Simulation summary

SnGeO4 (space group P-42_1m), sheared by +3.38% between the [100] and [001] axes; HSE06 hybrid DFT; calculated VBM–CBM gap: 2.85 eV
lithium peroxide (LiO) (space group P-62m); DFT (PBE); V/N: 8.5 A^3/atom; vs lab value: LiO (P63/mmc): volume 8.37 Å³/atom (diffraction)
MgSnO3 (space group Cm); DFT (PBE); V/N: 12.2 A^3/atom
MgSn2CdS4 (space group Cmmm), under 6 GPa pressure; PW91; density of states N(E) averaged over approximately E_F ± 0.2 eV: 0.157 states/eV per atom
Ca6PBiCl6 (space group P4/mmm); DFT (PBE); hole eff. mass (directional harmonic avg.): 0.381 m0; modulus of rigidity (Hill average): 22.58 GPa; polycrystalline Young's modulus (Hill): 55.57 GPa; C11: 79.49 GPa; C12: 12.03 GPa
Ti6GaPb (space group Pm-3); MACE-MPA-0 (machine-learned potential); softest optical mode frequency at q = 0 (negative if unstable): 92.35 cm^-1
InGaBSb3 (space group Imm2); PET-MAD-S 1.6 (machine-learned potential); modulus of rigidity (Hill average): 30.65 GPa; polycrystalline Young's modulus (Hill): 78.13 GPa; Hill-averaged Poisson ratio: 0.275; empirical Vickers hardness estimate: 4.628 GPa; longitudinal wave velocity of the polycrystalline aggregate: 4.119 km/s; transverse sound velocity v_t of the polycrystalline aggregate: 2.296 km/s
boron arsenide (BAs) (space group P6_3/mmc), ε_biax = +1.5% in the (0001) plane; rev-vdW-DF2; lattice strain Δd/d_0 of the (0001) planes: -0.019 %
MoReTe4 (space group P-6m2), under 1 GPa pressure; rVV10; density of states N(E) averaged over approximately E_F ± 0.2 eV: 0.589 states/eV per atom; spin polarization near the Fermi level: 24.60 %; highest spin magnetic moment among all atomic sites: 0.423 Bohr magnetons
GeSi5N8 (space group Pm), ε_biax = -1.6% in the (001) plane; PET-OMat-S (machine-learned potential); V/N: 10.7 A^3/atom
wurtzite InSb (space group P63mc); PET-OMat-S+D3(BJ) (machine-learned potential); modulus of rigidity (Hill average): 16.69 GPa; polycrystalline Young's modulus (Hill): 43.62 GPa; C11: 61.39 GPa; C12: 31.42 GPa; C13: 18.25 GPa; C33: 80.81 GPa; vs lab value: InSb (F-43m): shear modulus 22.1 GPa (isotropic average of measured elastic constants); InSb (zincblende, F-43m): Young's modulus 61.9 GPa (isotropic polycrystal average)
NbCo2 (space group P-3m1), at the lattice parameters of VCo2; LAK; net spin moment: 0.97 μB/atom
GaAl4P5 (space group Imm2), under 1 GPa pressure; DFT (PBEsol); cell length a: 3.852 Å; b-axis length: 19.25 Å; c: 5.440 Å; crystallographic density D_x: 2.737 g/cm3; mean nearest-neighbor separation: 2.356 Å; min. Ga–1NN distance: 2.352 Å
Ga2AlN2As (space group P3m1); PET-OMat-S (machine-learned potential); V/N: 15.0 A^3/atom
Ca2LuTaO6 (space group P4/mmm); rev-vdW-DF2 (remark: doubtful: it includes the strain energy of another functional's geometry); formation enthalpy: -3.21 eV/atom
vacancy-ordered double perovskite cesium hexachlorostannate; DFT (PBEsol); effective mass of electrons: 0.55 m0
ScInY2O6 (space group R3), -3% biaxial strain in the (10-10) plane; WC; calculated VBM–CBM gap: 3.80 eV
K2ZrWO6 (space group P4/mmm), under 12 GPa pressure; DFT (PBEsol); V/N: 12.4 A^3/atom
corundum-type Mg4Ta2O9, ε_biax = +2.4% in the (11-20) plane; r2SCAN meta-GGA; calculated VBM–CBM gap: 4.78 eV
1T-platinum disulfide; DFT-LDA (remark: doubtful: it relaxed to a cell whose proportions differ from the given one's by over 8%); softest optical mode frequency at q = 0 (negative if unstable): 293.2 cm^-1
ScGe2SbTe5 (space group P3m1); rev-vdW-DF2; calculated VBM–CBM gap: 0.41 eV
InGa2AlO6 (space group R3), ε_biax = -1.5% in the (0001) plane; PBE0@PBE; calculated VBM–CBM gap: 4.94 eV
W6RuPt (space group P4/mmm); BLYP; formation enthalpy: 0.12 eV/atom
PtCoNiSi6 (space group Imm2); PET-OMat-S (machine-learned potential); modulus of rigidity (Hill average): 42.92 GPa; polycrystalline Young's modulus (Hill): 118.4 GPa